Simulation summary

According to r2SCAN, Zr3Zn2O (P4132) has a volume of 16.1 A^3/atom.
According to PBEsol, Ni(Co) in CoPtGeSi (Pmc21) (1 in 8) has an electronic density of states near the Fermi level (within about 0.4 eV) of 0.286 states/eV per atom.
At the HSE06 level, Y4ScS4 (I4/m) shows an electronic density of states near the Fermi level (within about 0.2 eV) of 0.523 states/eV per atom.
At the r²SCAN+D4 level, V(Sb)[0] (site 5 of 7) in InGa3Al3Sb7 (P1) (28-atom cell) (remark: doubtful) shows a M_tot per cell of 0.445 Bohr magnetons and a maximum atom-resolved spin moment of 0.047 Bohr magnetons.
According to r2SCAN, the (11-20) surface of Y3Sc2 (R-3m) (3.4 Å film) has an average nearest-neighbor distance ⟨d_NN⟩ of 3.273 Å, a film thickness t from the outermost nuclear positions of 1.976 Å and a min. internuclear distance of 3.212 Å.
According to PBEsol, V(Pt)[0] (5-fold site) in Sr2RuPt3Ge4 (P-4m2) (30-atom cell) has an electronic density of states near the Fermi level (within about 0.4 eV) of 0.419 states/eV per atom.
According to rVV10, ordered SrPd2Ga1.5Al0.5 (P-4m2) has an electronic density of states near the Fermi level (within about 0.4 eV) of 0.532 states/eV per atom.
According to LAK, In substituting for Sn (site 3 of 3) in Sn5Se6 (C2/m) (20% In) has an electronic density of states near the Fermi level (within about 0.4 eV) of 0.309 states/eV per atom.
According to r2SCAN, the (0 1 0) surface of BaCaNi (P21/m) (10.4 Å film) has an average nearest-neighbor distance ⟨d_NN⟩ of 2.698 Å, a film thickness t from the outermost nuclear positions of 8.965 Å and a min. internuclear distance of 2.283 Å.
According to PET-OMat-S (machine-learned potential), Ca2AuP (Cm) has a volume of 27.4 A^3/atom.
According to SevenNet-l3i5 (machine-learned potential), ErPd2Sn (Fm-3m) has a volume of 19.3 A^3/atom. Measurements on it find a volume of 18.67 Å³/atom (diffraction).
According to PBEsol, AgBC4P3N (R3m) (remark: doubtful: the cell and its end members may not have kept one structure) has a ΔH_mix relative to AgBC4N4 (P-43m) and AgBC4P4 (P-43m) of -24.48 meV per atom.